formula	space group	case	method	remark	result	expt.
Pd3SnO8	No. 31	-	r2SCAN	-	net moment 0.00 μB per atom	-
TiSnO4	Cmmm	-	r2SCAN	-	electronic permittivity 5.24; lowest optical vibration at Γ -105 cm⁻¹; highest vibration at Γ, with the longitudinal shift 805 cm⁻¹	-
Na2BeSe2	No. 115	-	r2SCAN	-	bulk modulus 45 GPa	-
LaCo4Sn3Sb9	No. 146	-	HSE06	-	calculated band gap 0.42 eV	-
Nb8InSb(01-18) surface	No. 166	-	r2SCAN	-	work function 3.41 eV	-
galenobismutite (PbBi2S4)	-	-	HSE06	-	calculated least direct gap 1.76 eV; density 6.82 g/cm³; energy above competing phases 4 meV/atom	density = 7.04 g/cm³ (galenobismutite)
Li2GeSe2	No. 11	-	r2SCAN+rVV10	-	shear modulus 11 GPa; Young's modulus 30 GPa	-
Mg5Al6O14	No. 146	-	r2SCAN	-	shear modulus 120 GPa; Young's modulus 292 GPa	-
Cu2ZnBSe3Cl	No. 31	-	HSE06	-	net moment 0.00 μB per atom	-
Ba2MgTaO6(210) surface	No. 225	-	r2SCAN+rVV10	-	surface energy 1.22 J/m²	-
ordered W0.5Mo0.5Te2	No. 8	temperature: 600, bands: hse06, carriers: holes, doping: 19	AMSET without the carriers' screening of phonons (r2SCAN's bands fitted to HSE06's, with spin-orbit coupling)	-	mobility of holes at 600 K by AMSET 122 cm²/(V s); mobility of holes at 600 K by AMSET along the second-best axis 176 cm²/(V s); share of polar phonons in the pure crystal's scattering of holes at 600 K 72 %; rate at which polar phonons scatter holes in the pure crystal at 600 K 14.1 per ps; mobility with 10¹⁹ holes per cm³ at 600 K by AMSET 63 cm²/(V s); conductivity with 10¹⁹ holes per cm³ at 600 K by AMSET 102 S/cm	-
MgTeO4	No. 65	-	r2SCAN	-	density 5.38 g/cm³; energy above competing phases 21 meV/atom; cohesive energy 4.31 eV/atom	-
Li3MgHf12N16	No. 71	-	r2SCAN	-	shear modulus 180 GPa; Young's modulus 433 GPa	-
Hf2Mo3Si	No. 166	-	r2SCAN	-	shear modulus 69 GPa; Young's modulus 184 GPa	-
HgMo2Te4	No. 166	-	r2SCAN+rVV10	-	volume 26.3 Å³ per atom	-
HfPd2Ag3	No. 123	-	r2SCAN	-	phonon-limited resistivity at 300 K along the best direction in r2SCAN 11.80 μΩ cm; ratio of the highest to the lowest resistivity by direction in r2SCAN 2.53; phonon-limited resistivity at 77 K by Ziman's formula in r2SCAN 2.88 μΩ cm; rise of the phonon-limited resistivity with temperature at 300 K in r2SCAN 0.348 % per K; Drude lifetime of the electrons at 300 K in r2SCAN 21.9 fs; plasma energy in r2SCAN 3.89 eV	-
Al2Te3	No. 44	-	r2SCAN+rVV10	-	energy of formation -0.52 eV per atom	Al2Te3 (phase not stated): formation enthalpy = -78 kcal/mol, or -0.676 eV/atom (298 K, combustion microbomb calorimetry)
Sc2GaGeO2	P4/mmm	(001) surface	PBEsol	-	surface energy 1.16 J/m²	-
Li4ON2	No. 44	-	r2SCAN	-	volume 9.3 Å³ per atom	-
Sc2BiSb	No. 166	spin-orbit: if heavy	the Boltzmann equation for a metal (r2SCAN, scaled by Ziman's formula, with PBEsol's spin-orbit correction)	-	phonon-limited resistivity at 77 K by Ziman's formula in r2SCAN, with any correction for spin-orbit coupling 3.18 μΩ cm	-
kagome-staircase Ni3V2O8	-	-	r2SCAN+U	the magnetic order is undecided	largest atomic moment 1.68 μB; magnetisation 0.17 T; lead of parallel spins over the best other order 0.0 meV per magnetic atom	ordered moment = 2.28 μB (single crystal, for Ni, 0.1 K, single-crystal neutron diffraction)
Ba3HgAl2O5Te	No. 198	temperature: 300	Boltzmann equation in r2SCAN	-	mean lattice thermal conductivity at 300 K by the Boltzmann equation in r2SCAN 1.16 W/(m K); lattice thermal conductivity in its worst direction at 300 K by the Boltzmann equation in r2SCAN 1.16 W/(m K); ratio of the best direction's lattice thermal conductivity to the worst's at 300 K by the Boltzmann equation in r2SCAN 1.00; mean width of the phonons, as a share of their frequency, in r2SCAN at 300 K 2.0 %; share of the lattice thermal conductivity that is tunnelling between modes at 300 K by the Boltzmann equation in r2SCAN 24.00 %	-
CuAlTe2	No. 122	-	a model fitted to full electron-phonon transport (PBEsol, on bands fitted to HSE06's, with spin-orbit coupling)	-	best power factor with holes, as a mean over directions, by a model fitted to full matrix elements 20 μW/(cm K²)	-
AgBi8Cu7O8Se2S6	C2	-	Meep, on r2SCAN+rVV10 with the gap of HSE06	-	wire-grid transmittance at 248 nm 41 %	-
K3MoO4	No. 11	-	r2SCAN+U	the magnetic order is undecided	largest atomic moment 0.40 μB; magnetisation 0.07 T; lead of parallel spins over the best other order 0.0 meV per magnetic atom	-
La3GeSe2	No. 71	-	r2SCAN+rVV10	-	density 6.15 g/cm³; energy above competing phases -6 meV/atom; cohesive energy 5.61 eV/atom; states at Fermi level 0.33 per eV per atom	-
Be2B2O5	P21	-	r2SCANh	-	energy of formation -2.76 eV per atom	-
Al5O3(PO4)3	No. 5	-	r2SCAN	-	density 2.64 g/cm³; energy above competing phases 52 meV/atom; cohesive energy 5.98 eV/atom	-
PF3	No. 160	-	HSE06+D3	-	energy of formation -2.42 eV per atom	-
Cs2Hf7O15	C2/m	-	r2SCAN	-	energy of formation -3.49 eV per atom	-
LiSc3O3	No. 221	-	r2SCAN	-	net moment 0.23 μB per atom	-
CdGa2SnP4	No. 121	-	r2SCAN+rVV10	-	lattice thermal conductivity along a at 300 K by the Boltzmann equation in r2SCAN 27.38 W/(m K); lattice thermal conductivity along b at 300 K by the Boltzmann equation in r2SCAN 27.38 W/(m K); lattice thermal conductivity along c at 300 K by the Boltzmann equation in r2SCAN 23.84 W/(m K); free path beyond which half of the heat is carried at 300 K by the Boltzmann equation in r2SCAN 327.5 nm; mean lattice thermal conductivity with one isotope of each element at 300 K by the Boltzmann equation in r2SCAN 28.93 W/(m K); share of the heat-carrying phonons' scattering that is by four-phonon collisions at 300 K by the Boltzmann equation in r2SCAN 15.6 %	-